formula; symmetry; case; functional; atomic volume [Å³/atom]; experimental value
SiH₃Br; Cmc2₁, No. 36; at 4 GPa; r2SCAN+D3(BJ); 14; -
ZrSn2S5Se; P3m1; -; rVV10; 24; -
lithium niobate-type MgTiO₃; -; +1% biaxial strain in the (10-10) plane; HSE06; 10; unstrained MgTiO3 (R-3): volume 10.25 Å³/atom (diffraction)
Cs₂PtH₄; I4/mmm, No. 139; -; LDA; 22; -
RbLaO₂; P6₃/mmc, No. 194; -; PBEsol; 19; RbLaO2 (R-3m): volume 19.82 Å³/atom (diffraction)
Ta₂W₂Ag; I4/mmm, No. 139; -; HSE06; 17; -
ZnSiAs2; R3m; at 1.5 GPa; PET-OMat-S (machine-learned potential); 22; -
AgCdICl₂; Cm, No. 8; -; r2SCAN; 30; -
Sc₃Ni₆ZnIn₂; Immm, No. 71; -; HSE06; 15; -
B1 ZnO; -; -1% uniaxial strain along [001]; rigid-ion Morse (force field); 9; unstrained ZnO (P63mc): volume 11.90 Å³/atom (298 K, diffraction)
Y₂AuGe; Amm2, No. 38; -; PET-OMAD-S (machine-learned potential); 23; -
Mg₂HfO₄; Imma, No. 74; -; r2SCAN; 12; -
Cs₂Na₂SeTe; P4mm, No. 99; -; WC; 36; -
V₂Ru₃In; P4/mmm, No. 123; -; PBEsol; 14; -
Si₂N₂O; Cmc2₁, No. 36; +4.5% biaxial strain in the (001) plane; PBEsol; 13; unstrained Si2N2O (Cmc21): volume 11.82 Å³/atom (diffraction)
PbSnS₂; R3̄m, No. 166; -; CHGNet 0.3.0 (machine-learned potential); 26; -